At the GGA-PBEsol level, MgZn3Se4 [P-4m2] (on the lattice of MgZn3S4) shows a calculated direct band gap of 2.091 eV.
At the r2SCAN+D3(BJ)-ATM level, m-hafnium oxide shows a calculated direct band gap of 4.673 eV. When HfO2 (P21/c) is measured, the smallest direct gap is 5.61 eV (monoclinic, powder, 300 K, diffuse reflectance).
At the optB88-vdW level, B2 Ba3 O12 Ti3 [#189] (+1.6% biaxial strain in the (0001) plane, other dimensions held) shows a calculated direct band gap of 2.496 eV.
At the GGA-PBEsol level, ordered In₀.₂Al₀.₈Sb₀.₈P₀.₂ [#8] shows a calculated direct band gap of 0.686 eV.
According to revPBE0, Al1 O8 Sc1 Ta2 [#10] has a calculated direct band gap of 4.676 eV.
According to RS-DDH, lanthanum zirconate (La₂Zr₂O₇) [#12] has a calculated direct band gap of 6.547 eV.
At the HISS level, Be1 Ge1 Hg1 S4 [#82] (on the lattice of BeHgGeSe4) shows a calculated direct band gap of 2.785 eV.
At the HSE level, Cd3Zn2Se2Te3 [Imm2] shows a calculated direct band gap of 1.448 eV.
At the HISS+SOC level, PtS [P42/m] (+1.5% biaxial strain in the (001) plane) shows a calculated direct band gap of 1.814 eV, an E_strain of 6.573 meV atom⁻¹ and an average in-plane stress (tensile positive) of 4.070 GPa. In experiments on unstrained PtS (P42/mmc), the optical gap is 0.8 eV (298 K).
According to GLLB-SC, SnSiO4 [Cmmm] (+1.5% shear strain between [001] and [010]) has a calculated direct band gap of 4.584 eV.
At the DD-RSH-CAM level, wolframite indium niobate shows a calculated direct band gap of 6.236 eV.
According to HSE, ordered Mg₀.₄Zn₀.₆S [#160] has a calculated direct band gap of 3.578 eV.